Calculated properties

Within r2SCAN+D3(BJ), substitutional tellurium on the platinum site in 1T-platinum(IV) selenide (space group P-3m1, No. 164) (1/9 substitution) is found to have a lattice constant a of 3.738 Å, a cell parameter along the c axis of 5.394 Å, a mean dopant–neighbour distance over the 6 closest atoms of 2.753 Å and a volume change per atom of 3.563 %.

triclinic Mg5Pd4In4 intermetallic (space group P-1, No. 2) was studied in DFT-r2SCAN, where its lattice constant a equals 3.456 Å, its lattice constant b equals 8.793 Å and its cell parameter along the c axis equals 8.793 Å.

Within DFT-r2SCAN, substitutional iodine on the selenium site in zinc-blende beryllium selenide (1/27 substitution) is found to have a lattice constant a of 5.182 Å, a mean dopant–neighbour distance over the 4 closest atoms of 2.520 Å and a volume change per atom of 1.095 %.

Substitutional chlorine on the selenium site in rhombohedral Zn7S4Se3 (space group R3, No. 146) (1/6 substitution) was studied in DFT-r2SCAN, where its lattice constant a equals 10.37 Å, its cell parameter along the c axis equals 9.581 Å, its mean dopant–neighbour distance over the 4 closest atoms equals 2.579 Å and its volume change per atom equals 1.864 %.

Substitutional antimony on the sulfur site (next to 1 Be and 3 Zn) in rhombohedral beryllium cadmium zinc sulfide BeCdZn2S4 (space group R3m, No. 160) (1/16 substitution) was studied in DFT-r2SCAN, where its lattice constant a equals 3.810 Å, its cell parameter along the c axis equals 38.42 Å, its mean dopant–neighbour distance over the 4 closest atoms equals 2.481 Å and its volume change per atom equals 2.659 %.

Within DFT-PBEsol, rhombohedral Ce2SeF4 (space group R-3m, No. 166) is found to have a lattice constant a of 4.092 Å, a cell parameter along the c axis of 22.73 Å, a mass density of 6.577 g/cm³, a mean NN distance of 2.480 Å and a shortest interatomic contact of 2.371 Å. Experimentally, it has a = 4.144, c = 23.09 Å (X-ray diffraction).

Within DFT-r2SCAN, P substituting for Cd in Cu2CdSnTe4 (space group I-42m) (1 in 4) is found to have a lattice constant a of 6.280 Å, a cell parameter along the c axis of 12.25 Å, a mean dopant–neighbour distance over the 4 closest atoms of 2.743 Å and a volume change per atom of -0.152 %.

Within DFT-r2SCAN, substitutional nickel on the aluminum site (site 1 of 2) in D022 niobium trialuminide (space group I4/mmm, No. 139) (1/27 substitution) is found to have a lattice constant a of 3.825 Å, a cell parameter along the c axis of 8.574 Å, a mean dopant–neighbour distance over the 12 closest atoms of 2.784 Å and a volume change per atom of -0.519 %.